When K2LaSbTe3S (Pm) is calculated with rVV10, the calculated direct band gap is 1.504 eV.

We ran DD-r²SCANH on PbH₄ (No. 15) (at 2 gigapascals) and found that its calculated direct band gap is 5.945 eV.

When stibine (No. 40) is calculated with LDA, the calculated direct band gap is 1.980 eV.

We ran HSE06 on cadmium titanate (No. 62) and found that its calculated direct band gap is 3.695 eV. Experiment gives CdTiO3 (Pnma) a band gap of 2.8 eV (powder, diffuse reflectance).

When Au2CdGeS4 (I-42m) is calculated with B1WC, the calculated direct band gap is 0.365 eV.

We ran revPBE0 on α-triphosphorus pentanitride (No. 15) and found that its calculated direct band gap is 6.183 eV.

When C3H9Br2ITe (C2/c) is calculated with HSE06, the calculated direct band gap is 3.324 eV.

When Cs₄Ag₂PAs (No. 38) ((100) biaxial strain, ε = +1.6%) is calculated with HSE06, the calculated direct band gap is 1.673 eV, the strain energy is 1.648 meV/atom and the half-trace of the in-plane stress tensor (compression negative) is 0.446 GPa.

We ran rev-vdW-DF2 on WTe2 (P-6m2) (-1% biaxial strain in the (0001) plane) and found that its calculated direct band gap is 1.147 eV.

When Cu2ZnGeTe4 (I-4) (+1% uniaxial strain along [001]) is calculated with HSE12, the calculated direct band gap is 0.985 eV.

We ran HSE06 on Mg₅TeSe₄ (No. 71) ((100) biaxial strain, ε = +2%) and found that its calculated direct band gap is 1.450 eV, its direction-averaged hole mass m_h (harmonic mean) is 0.409 m0, its strain energy is 6.846 meV/atom and its half-trace of the in-plane stress tensor (compression negative) is 2.532 GPa.

When BiPbF₇ (No. 2) is calculated with GLLB-SC, the calculated direct band gap is 2.656 eV.